[SevenNet-0+D3(BJ) (machine-learned potential)] SrZnNF (P4/nmm): bulk modulus = 70 GPa
[PBE] Mn4ZnAl11 (P4mm): energy of formation = -0.17 eV/atom
[PBEsol] zinc-blende GaP (F-43m) (remark: without LO-TO splitting): top optical phonon = 365 cm-1; vs experimental value: highest zone-centre phonon = 367 cm⁻¹ (zinc blende, Raman spectroscopy)
[LDA] SrCaS2 (R-3m): lattice constant a = 4.061 Å, lattice constant c = 19.91 Å, density = 3.359 g/cm³, mean distance to the nearest neighbour = 2.847 Å